| compound | symmetry | system | method | remark | result | expt. |
|---|---|---|---|---|---|---|
| triclinic cobalt molybdenum iodide (CoMoI<sub>6</sub>) | P1 | - | r2SCAN+U+rVV10 | - | maximum atomic magnetic moment μ<sub>max</sub> 2.58 μ_B; magnetization 0.21 T; absolute value of the spin polarization at E<sub>F</sub> 96 %; FM stabilisation energy against the most favourable competing order 8 meV per magnetic atom | - |
| tetragonal radium iron sulfide (RaFe<sub>2</sub>S<sub>4</sub>) | I422 | - | r2SCAN | - | maximum atomic magnetic moment μ<sub>max</sub> 3.31 μ_B; magnetization 0.00 T; FM stabilisation energy against the most favourable competing order -608.4 meV per magnetic atom | - |
| orthorhombic potassium trichlorostannate | Pnma | - | the Wannier-Mott model (on r2SCAN's masses and permittivity) | by the Wannier-Mott model | calculated exciton binding energy E<sub>b</sub> accounted for in the optical band gap 0.15 eV | - |
| orthorhombic cerium rhenium carbide (CeReC<sub>2</sub>) | Pnma | - | r2SCAN | - | incompressibility 208 GPa | - |
| CaPt | Cmcm | - | r2SCAN | - | magnetic moment per atom 0.0 Bohr magnetons per atom | - |
| cubic thorium palladium antimonide (Th<sub>3</sub>Pd<sub>3</sub>Sb<sub>4</sub>) | I-43d | - | PBE | - | crystal density 10.19 g/cm3; decomposition energy (negative if stable) -160 meV atom⁻¹; E<sub>coh</sub> 5.12 eV atom⁻¹ | - |
| rhombohedral VSiF<sub>6</sub> | R-3 | - | r2SCAN+U | - | crystal density 3.48 g/cm3; decomposition energy (negative if stable) -47 meV atom⁻¹ | - |
| rhombohedral lithium yttrium selenide (LiYSe<sub>2</sub>) | R-3m | - | r2SCAN+rVV10 | - | formation energy -2.0 eV atom⁻¹ | - |
| tetragonal CdBiO<sub>2</sub>Cl | P4mm | - | rev-vdW-DF2 | - | monolayer ionization potential 5.55 eV; vacuum-level shift from one side of a freestanding layer to the other 5.20 eV; calculated ΔE<sub>g</sub> (free-standing 1L − bulk) -1.51 eV; net magnetic moment per unit area of a freestanding monolayer 0.6 μB per nm²; E<sub>exf</sub> 104.2 meV Å⁻² | - |
| monoclinic lanthanum manganese niobium oxide (La<sub>2</sub>MnNbO<sub>6</sub>) | P2<sub>1</sub>/c | - | r2SCAN+U | - | volume 13 Å³/atom | - |
| rhombohedral calcium gallium arsenide (CaGa<sub>2</sub>As<sub>2</sub>) | R-3m | - | GW (G₀W₀@r2SCAN) | - | calculated band-gap energy 0.6 eV | - |
| defect chalcopyrite Al<sub>2</sub>HgTe<sub>4</sub> | - | - | HSE06 | - | calculated band-gap energy 1.9 eV | - |
| triclinic silver cobalt fluoride (Ag<sub>3</sub>Co<sub>2</sub>F<sub>7</sub>) | P1 | - | r2SCAN+U | - | calculated band-gap energy 1.3 eV | - |
| trigonal Si<sub>4</sub>As<sub>2</sub>Te<sub>3</sub> | P-3 | - | HSE06 | - | calculated minimum direct energy gap 1.91 eV | - |
| monoclinic manganese iron iridium oxide (MnFe<sub>2</sub>IrO<sub>8</sub>) | P2 | - | r2SCAN | - | magnetic moment per atom 0.0 Bohr magnetons per atom | - |
| WOBr4 | I4 | - | GW (G₀W₀@r2SCAN) | - | calculated band-gap energy 2.2 eV | - |
| orthorhombic cesium calcium telluride (Cs<sub>2</sub>CaTe<sub>2</sub>) | Cmc2<sub>1</sub> | - | PBE | - | crystal density 3.66 g/cm3; decomposition energy (negative if stable) 48 meV atom⁻¹; E<sub>coh</sub> 2.87 eV atom⁻¹ | - |
| monoclinic tantalum vanadium osmium silicide (Ta<sub>2</sub>V<sub>3</sub>Os<sub>2</sub>Si) | Pm | - | r2SCAN | - | formation energy -0.4 eV atom⁻¹ | - |
| hexagonal lithium sulfide | P-62m | - | HSE06 | - | magnetic moment per atom 0.0 Bohr magnetons per atom | - |
| monoclinic cesium copper iron fluoride (CsCuFeF<sub>6</sub>) | C2/m | - | r2SCAN+U | - | volume 16 Å³/atom | - |
| orthorhombic Rh-Cd-Pb compound RhCdPb | Pnma | - | r2SCAN | - | shear modulus G 24 GPa; Young's modulus 67 GPa | - |
| orthorhombic AcSbTe | Pnma | - | r2SCAN | the crystal is unstable | reaction energy for loss of tellurium as a solid 1.37 eV atom⁻¹ | - |
| rhombohedral selenium | R-3 | - | r2SCAN+rVV10 | - | magnetic moment per atom 0.0 Bohr magnetons per atom | - |
| monoclinic nickel iron oxide (Ni<sub>3</sub>Fe<sub>2</sub>O<sub>6</sub>) | C2/m | - | r2SCAN | - | magnetic moment per atom 0.4 Bohr magnetons per atom | - |
| monoclinic molybdenum trioxide | Pm | gap: HSE06, wavelength: 589, thickness: 500 | r2SCAN+rVV10 | - | calculated Kane energy parameter of the lowest vertical band-to-band transition 0.01 eV | - |
| CsAs4O6F | Amm2 | - | rev-vdW-DF2 | - | crystal density 3.93 g/cm3 | - |
| trigonal lithium vanadium fluoride (LiV<sub>2</sub>F<sub>6</sub>) | P312 | - | r2SCAN+U | - | maximum atomic magnetic moment μ<sub>max</sub> 2.12 μ_B; magnetization 0.60 T; FM stabilisation energy against the most favourable competing order 12 meV per magnetic atom | - |
| RbTl3Br2Cl2 | R-3m | - | r2SCAN+rVV10 | - | volume 30 Å³/atom | - |
| orthorhombic lithium aluminum selenide | Pmc2<sub>1</sub> | - | HSE06 | - | calculated minimum direct energy gap 3.31 eV; crystal density 3.44 g/cm3; decomposition energy (negative if stable) 11 meV atom⁻¹ | LiAlSe2 (Pna21): band gap = 3.6 eV (powder, optical band gap) |
| hexagonal La-Pt-Pb compound LaPtPb | P-62m | - | PBE | - | formation energy -0.9 eV atom⁻¹ | - |
| cubic Tm-Pt-In compound TmPt<sub>2</sub>In | Fm-3m | - | PBE | - | incompressibility 128 GPa | - |
| rhombohedral sodium chromium bromide (NaCrBr<sub>3</sub>) | R3c | - | r2SCAN+rVV10 | - | volume 26 Å³/atom | - |